## ordered GaP<sub>0.8</sub>Sb<sub>0.2</sub> (Imm2, orthorhombic), (100) in-plane biaxial strain of +0.5%
PBEsol+D3 results
energy difference ΔE with respect to the unstrained lattice: 0.558 meV atom⁻¹
average in-plane stress (tensile positive): 0.840 GPa

## calcium thallium iodide CaTlI<sub>3</sub> (P2<sub>1</sub>/m, monoclinic)
r2SCAN+rVV10+SOC results
V/N: 41 Å3/atom

## K2SeSO8 (No. 1)
PBE0 results
remark: doubtful: it relaxed to a cell whose proportions differ from the given one's by over 8%
Hill shear modulus: 8.82 GPa
E<sub>VRH</sub>: 22.68 GPa
frequency of the highest optical mode at Γ in the computed cell: 1307 1/cm
energy relative to the composition-weighted average of KSO<sub>4</sub> and KSeO<sub>4</sub> in their P-1 forms: 1.745 meV atom⁻¹
VRH Poisson's ratio: 0.285
longitudinal wave speed c<sub>L</sub> in a polycrystal: 3.408 km/s

## Ba2CdSbO6 (Fm-3m)
HSE06 results
calculated electronic band gap: 0.0 eV

## Ag<sub>2</sub>MgGeSe<sub>4</sub> (I-4, tetragonal), +1.6% [100] uniaxial strain, lateral dimensions fixed
HSE06 results
calculated electronic band gap: 1.6 eV

## L12 Ir<sub>3</sub>V
PBEsol results
V/N: 14 Å3/atom
measured: volume 13.85 Å³/atom (diffraction)

## lead sulfide Pb<sub>6</sub>S<sub>5</sub> (C2/m, monoclinic), (001) in-plane biaxial strain of +1%
r²SCAN results
cell parameter a: 7.252 Å
b lattice parameter: 12.58 Å
c-axis lattice parameter: 7.170 Å
density ρ: 7.569 g/cc
average nearest-neighbor distance: 2.951 Å
d<sub>min</sub>(S–first shell): 2.947 Å

## Mg4SnSiO8 (I-4)
HSE06 results
calculated E<sub>g</sub> (direct): 4.697 eV

## Ba<sub>4</sub>CuZn intermetallic (P4/mmm, tetragonal)
PET-OMat-S (machine-learned potential) results
remark: without LO-TO splitting
highest phonon wavenumber at q = 0 (without LO–TO splitting): 98 1/cm

## KHBr<sub>2</sub> (R-3m, rhombohedral), uniaxial strain ∥ [1-100]: -1.2%
HSE06 results
mean transverse normal strain: 0.425 %

## In<sub>2</sub>Co<sub>6</sub>CN (Fm-3m, cubic)
SOGGA results
density of electronic states g(E) within roughly 0.4 eV on either side of the Fermi level: 0.869 states/eV per atom
spin polarisation near the Fermi level: -18.73 %
frequency of the highest optical mode at Γ in the computed cell: 697.9 1/cm
largest on-site spin moment: 0.721 Bohr magnetons
energy relative to the composition-weighted average of Co<sub>3</sub>InN and Co<sub>3</sub>InC in their Pm-3m forms: 9.058 meV atom⁻¹

## double half-Heusler InNi<sub>2</sub>Ti<sub>2</sub>Sb
PBEsol results
V/N: 17 Å3/atom

## Pb2HgSnTe4 (No. 99)
PET-OMat-S (machine-learned potential) results
V/N: 33 Å3/atom

## W3Ni2 (C2/m)
r²SCAN results
E<sub>form</sub>: 0.1 eV per atom

## GaPSiS (P3m1, trigonal)
PET-OMat-S+D3(BJ) (machine-learned potential) results
Hill shear modulus: 29.91 GPa
E<sub>VRH</sub>: 72.06 GPa
elastic tensor component C<sub>11</sub>: 143.0 GPa
elastic tensor component C<sub>12</sub>: 32.04 GPa
elastic tensor component C<sub>13</sub>: 12.01 GPa
elastic tensor component C<sub>33</sub>: 40.25 GPa

## LiNbPtZn intermetallic (F-43m, cubic)
evGW0@PBEsol results
calculated E<sub>g</sub> (direct): 1.351 eV

## lead tungsten oxide Pb<sub>2</sub>WO<sub>5</sub> (C2/c, monoclinic)
SOGGA results
electron effective mass m*: 0.50 m0

## scandium gallium aluminum nitride ScGaAlN<sub>3</sub> (I4mm, tetragonal), uniaxial strain ∥ [001]: +0.8%
vdW-DF-C09 results
energy difference ΔE with respect to the unstrained lattice: 0.533 meV atom⁻¹
σ (uniaxial, tension positive): 2.169 GPa

## AgBGeO<sub>4</sub> (I-4, tetragonal)
evGW0@PBEsol results
calculated E<sub>g</sub> (direct): 4.974 eV

## barium strontium tin oxide BaSrSnO<sub>4</sub> (Cmcm, orthorhombic)
optB88-vdW results
remark: doubtful: it includes the strain energy of another functional's geometry
E<sub>form</sub>: -2.7 eV per atom

## BeCN<sub>2</sub> (I-4m2, tetragonal), P = 2.5 GPa
GW (G0W0@HSE06) results
calculated electronic band gap: 6.6 eV

## Pb2CdSeTe2 (Imm2)
HSE06 results
V/N: 31 Å3/atom

## Lu<sub>4</sub>N<sub>2</sub>O<sub>3</sub> (C2/m, monoclinic)
PBEsol results
electron effective mass m*: 0.82 m0

## Ga<sub>3</sub>AsSe<sub>3</sub>Te<sub>3</sub> (R3m, rhombohedral)
r2SCAN+D3(BJ) results
E<sub>form</sub>: -0.3 eV per atom